* GeSi2N4 in Pm, neutral v_N (site 5 of 8), cell size N_atoms = 28: MS2 (remark: doubtful: the moment doesn't fit the electron count, so bands are partly filled on this k-mesh) total magnetic moment per cell 0.500 Bohr magnetons, maximum site-projected spin moment 0.061 Bohr magnetons
* cadmium dichloride in R-3m, 2D sheet, thickness 1 layer: rSCAN E_vac − E_CBM 3.9 eV
* Ge2SiN4(010) surface in P21/m, 4.5 Å thick: GGA-PBEsol ionisation energy 6.1 eV
* intermetallic AuTl2 in I4/mcm, neutral v_Au, 24-atom supercell, Tl-rich conditions: GGA-PBEsol ΔE_f 0.3 eV
* WMoN2 in Pmm2, (100) surface, 10.0 Å film: GGA-PBEsol nearest-neighbor distance averaged over all atoms 2.123 Å, slab thickness between the outermost nuclei 8.406 Å, shortest interatomic distance 2.067 Å
* Al2PAs(11-20) surface in R3m, 5.9 Å thick: revPBE (remark: doubtful: it includes the strain energy of another functional's geometry) γ_surf 0.7 J m-2
* barium gallium nitride Ba3GaN3 in P63/m: PBE0@PBE calculated smallest direct gap 2.044 eV
* HfSnGe2Si2N8 in P1: PET-OMAD-S (machine-learned potential) heat of formation -0.6 eV per atom
* elemental silicon(110) surface, H-terminated 5.8 Å slab: vdW-DF-cx ionisation energy 4.9 eV
* alpha-HgI2 in P42/nmc, sheet, 3 layers: LDA hole effective mass (harmonic mean over directions) 0.654 m_0
* tin copper oxide SnCuO2 in P4mm, 2D sheet, 2-layer: LDA (remark: doubtful) DOS near E_F (about ±0.2 eV) 0.364 states/eV per atom
* intermetallic CoFe, (110)-oriented film, thickness ~10 Å, Ag replacing the outermost Fe atoms: GGA-PBE DOS near E_F (about ±0.2 eV) 0.764 states/eV per atom, spin polarization near E_F -58.56 %, maximum site-projected spin moment 2.683 Bohr magnetons
* CdI2-type magnesium diiodide in P-3m1, 2D sheet, thickness 1 layer: HSE06+D3(BJ) calculated energy band gap 4.6 eV
* Ni2GeSi in Pmc21, (010) surface, 11.5 Å film: GGA-PBEsol workfunction 4.2 eV
* copper gallium tungsten oxide CuGaW2O8 in P2: GGA-PBEsol heat of formation -1.9 eV per atom
* germanium(110) surface, H-terminated 10.2 Å slab: GGA-PBE distance between the slab's top and bottom atomic planes, not counting H 8.041 Å, shortest distance between non-H atoms 2.470 Å
* MnP-type PdSi in Pnma: WC D(E_F) 0.230 states/eV per atom
* intermetallic Ag6InSn in P4/mmm, neutral v_Ag (site 1 of 2), 32-atom simulation cell, with respect to the elemental phases: r2SCAN+D3(BJ) (remark: doubtful: it includes the strain energy of another functional's geometry) ΔE_f 0.7 eV
* monoclinic Cu2GeS3 in Cc, (010) surface, 16.7 Å film: HSEsol calculated smallest direct gap 1.476 eV; vs lab value: bulk Cu2GeS3 (Cc): band gap 1.65 eV (powder, 295 K, quantum-efficiency edge)
* indium gallium phosphide InGaP2 in Pm: GGA-PBEsol calculated largest energy gap near the Fermi level 0.747 eV, calculated energy separation between the highest filled and lowest empty states 0.747 eV; vs lab value: InGaP2 (phase not stated): band gap 1.83 eV (p-type)
* aluminum indium oxide AlInO3 in R32, neutral Al_In, cell size N_atoms = 40: HSE calculated largest energy gap near the Fermi level 4.153 eV, calculated energy separation between the highest filled and lowest empty states 4.153 eV
* LaH3 in Fm-3m, (110) surface, 7.9 Å film: LDA ionisation energy 3.1 eV
* Rh4SbAs in R-3m, P_As, x_P = 25%: GGA-PBE DOS near E_F (about ±0.4 eV) 0.415 states/eV per atom
* B1 gallium mononitride(001) surface, 10.6 Å thick: GGA-PBEsol nearest-neighbor distance averaged over all atoms 2.094 Å, slab thickness between the outermost nuclei 8.467 Å, shortest interatomic distance 2.070 Å